Calculated properties

Compound  Space group  Case  Functional  Remark  Result  experiment
RhNiAl2  P4/mmm, #123  pressure: 4.5 GPa  GGA-PBE  without LO-TO splitting  top zone-centre optical mode 401 cm^-1  -
Li2CdPb  F-43m, #216  -  revPBE  -  ΔH_f -0.23 eV/atom  -
VMoSe2Te2  P3m1, #156  -  DFT-LDA  -  net magnetic moment μ 0.10 μ_B/atom  -
TaCr2  P63/mmc, #194  (11-20) biaxial strain, ε = +1.2%  PET-OMAD-S (machine-learned potential)  -  average volume per atom 13.5 Å³/atom  unstrained TaCr2 (P63/mmc): volume = 14.11 Å³/atom (diffraction)
Na4Cl3Br  I4/mmm, #139  -  MACE-MPA-0+D3(BJ) (machine-learned potential)  -  lowest optical phonon frequency at Γ (imaginary shown as negative) 71.39 cm^-1  -
Ca2ZrTiO6  Pmm2, #25  -  MACE-MPA-0 (machine-learned potential)  without LO-TO splitting  top zone-centre optical mode 731 cm^-1  -
indium sesquioxide  C2/m, #12  -  MS2  doubtful: it includes the strain energy of another functional's geometry  ΔH_f -1.56 eV/atom  In2O3 (Ia-3): formation enthalpy = -222.47 kcal/mol, or -1.9294 eV/atom (298 K)
Hf2TiO6  P-3m1, #164  -  GGA-PBE  -  electron band mass 1.84 mₑ  -
BaSrNiO3  Imm2  -  GGA-PBE  doubtful: it includes the strain energy of another functional's geometry  ΔH_f -2.01 eV/atom  -
Cu3TeS3Cl  R3m, #160  shear strain of +1.5% between the [1-100] and [11-20] directions  GGA-PBEsol  -  strain-induced change in total energy 0.364 meV atom⁻¹; shear stress 0.398 GPa  -
SiGe  Cm, #8  (010) biaxial strain, ε = -3%  Tersoff (force field)  -  strain-induced change in total energy 23.98 meV atom⁻¹; mean in-plane stress (negative in compression) -6.281 GPa  -
CuInTe2  P4/mmm  -  GGA-PBE  -  density of states within about 0.2 eV of the Fermi energy 0.466 states/eV per atom; average Fermi velocity 7.269 10⁵ m/s  -